Simulation summary

Q: What does PBEsol give for ZnCo$_{4}$Sc [No. 216]?
A: The volume is 12.3 Å³/atom.

Q: What does HSE06 give for Nb$_{5}$TaK$_{2}$O$_{16}$ [No. 1]?
A: The calculated E$_{g}$ (direct) is 4.468 eV.

Q: What does PBEsol give for Cd$_{2}$GeSe$_{4}$ [No. 121] (+1.6% biaxial strain in the (001) plane)?
A: The strain energy per atom is 1.090 meV/atom and the average of the two in-plane principal stresses (tension taken as positive) is 0.398 GPa.

Q: What does PBEsol give for AlGaBP$_{3}$ [No. 20]?
A: The volume is 16.9 Å³/atom.

Task: estimate the r²SCAN result for SnSiGe2 [R3m].
Answer: lattice parameter a 4.123 angstrom, c 20.29 angstrom, volumetric mass density 4.872 g cm⁻³, mean distance to the closest neighbouring atom 2.461 angstrom, shortest bond length from Sn to its first coordination sphere 2.577 angstrom and longest center-to-vertex distance in the Sn coordination polyhedron 2.653 angstrom

Task: estimate the LDA result for ZnCu$_{2}$SiSe$_{2}$Te$_{2}$ [No. 42].
Answer: volume 22.7 Å³/atom

Q: What does r2SCAN0 give for strontium oxide [No. 194] (started as wurtzite)?
A: The volume is 20.1 Å³/atom.
As measured, SrO (Fm-3m) has a volume of 14.99 Å³/atom (diffraction).

Q: What does AM05 give for Au$_{3}$Nb [No. 123]?
A: The density of states N(E) averaged over approximately E$_{F}$ ± 0.2 eV is 0.578 states/eV per atom and the ⟨v$_{F}$⟩ is 5.930 10⁵ m/s.

Task: estimate the r²SCAN result for HgNa$_{2}$Cs$_{2}$As$_{2}$ [No. 166].
Answer: softest optical mode frequency at q = 0 (negative if unstable) 29.15 cm⁻¹

Task: estimate the PBEsol result for LiCeGe [No. 194].
Answer: softest optical mode frequency at q = 0 (negative if unstable) 48.23 cm⁻¹

Task: estimate the r2SCANh result for SnGeSe$_{4}$ [No. 5] (-2% uniaxial strain along [100]).
Answer: volume 29.9 Å³/atom

Q: What does r²SCAN give for SrRaBr$_{4}$ [No. 166] (+1% biaxial strain in the (0001) plane)?
A: The lattice strain Δd/d$_{0}$ of the (0001) planes is -1.193 %.